When unstrained InP (F-43m) is measured, the volume is 25.27 Å³/atom (diffraction). CHGNet 0.3.0 (machine-learned potential) predicts that B1 InP (-0.5% biaxial strain in the (110) plane) has a mean atomic volume of 21.1 Å3/atom.
In experiments on ZrBaO3 (Pm-3m), the volume is 14.73 Å³/atom (diffraction). r2SCAN predicts that cubic ZrBaO3 (Pm-3m) has a mean atomic volume of 14.9 Å3/atom.
r2SCAN predicts that CaAuZn2Sn (I4mm) has a mean atomic volume of 21.4 Å3/atom.
PBEsol predicts that In4NP2As (P-4m2) has a mean atomic volume of 23.1 Å3/atom.
SevenNet-0 (machine-learned potential) gives Al2TaW (Cmmm) (remark: doubtful: it relaxed to a cell whose proportions differ from the given one's by over 8%) a mean atomic volume of 16.1 Å3/atom.
r2SCAN gives CoV2Si2 (Immm) a mean atomic volume of 12.4 Å3/atom.
PET-MAD-S 1.6+D3(BJ) (machine-learned potential) gives BaRa3O4 (Cmmm) a mean atomic volume of 22.5 Å3/atom.
TM predicts that ZnAu2Cl4 (I-4) (remark: doubtful: it relaxed to a cell whose proportions differ from the given one's by over 8%) has a mean atomic volume of 23.1 Å3/atom.
r2SCAN+D3(BJ)-ATM predicts that Cu2LuYTe4 (P2/m) has a mean atomic volume of 27.3 Å3/atom.
PBEsol gives KRbO6 (C2/m) a mean atomic volume of 16.9 Å3/atom.
PBEsol gives VBiO5 (C2/c) a mean atomic volume of 15.9 Å3/atom.
HSE06 predicts that MgZrFe4 (F-43m) has a mean atomic volume of 15.5 Å3/atom.
PBEsol gives Sn2AsI (R-3m) a mean atomic volume of 29.6 Å3/atom.
HSE06 gives B5P2As2Sb (R3m) a mean atomic volume of 13.6 Å3/atom.
vdW-DF2 gives Cd2MgSeSTe (Cm) a mean atomic volume of 31.5 Å3/atom.
r2SCAN+rVV10 gives TiNiIn (P63/mmc) a mean atomic volume of 15.4 Å3/atom.
SCAN gives VW (P21/m) a mean atomic volume of 14.4 Å3/atom.
PBEsol predicts that SnMnCu2SSe3 (Cm) has a mean atomic volume of 22.0 Å3/atom.
PBEsol gives PdMn2Cr (Fm-3m) (remark: doubtful) a mean atomic volume of 13.1 Å3/atom.
Experimentally, MnSe2 (Pa-3) has a volume of 22.02 Å³/atom (diffraction). rVV10 predicts that MnSe2 (P6_3/mmc) (remark: not the ground state; doubtful: it relaxed to a cell whose proportions differ from the given one's by over 8%) has a mean atomic volume of 19.7 Å3/atom.
r2SCAN+D3(BJ) gives SnZrSSe3 (P3m1) (at 1 GPa) a mean atomic volume of 24.4 Å3/atom.
PET-MAD-S 1.6 (machine-learned potential) predicts that Pb2ZnBeP2As2 (P1) has a mean atomic volume of 23.7 Å3/atom.
PBEsol gives Cs5F4Cl (C2/m) a mean atomic volume of 29.1 Å3/atom.
PBEsol gives Pd3AuW2 (Pmm2) (+0.8% uniaxial strain along [001]) a mean atomic volume of 15.0 Å3/atom.
PBEsol predicts that AlGa3BP5 (R3m) (-1.5% uniaxial strain along [11-20]) has a mean atomic volume of 18.3 Å3/atom.
HSE06 predicts that Au2Ca2PSb (P3m1) has a mean atomic volume of 23.4 Å3/atom.
HSE06 gives Ru3TiSc2Si3 (Amm2) a mean atomic volume of 14.7 Å3/atom.
r2SCAN gives Hf2S (P-3m1) a mean atomic volume of 19.2 Å3/atom.
GFN1-xTB (tight binding) gives Al3BP3As (Pmm2) (-1.5% biaxial strain in the (001) plane) a mean atomic volume of 18.6 Å3/atom.
Measurements on Ag2Se (P212121) find a volume of 19.80 Å³/atom (diffraction). SOGGA gives Ag2Se (P2_12_12_1) (remark: doubtful: it relaxed to a cell whose proportions differ from the given one's by over 8%) a mean atomic volume of 18.6 Å3/atom.
In the lab, unstrained ZrN (Fm-3m) shows a volume of 11.99 Å³/atom (diffraction). PBEsol predicts that ZrN (P-62m) (+2.4% biaxial strain in the (0001) plane) has a mean atomic volume of 13.4 Å3/atom.
PBEsol predicts that ZrYAs (P4/nmm) has a mean atomic volume of 21.6 Å3/atom.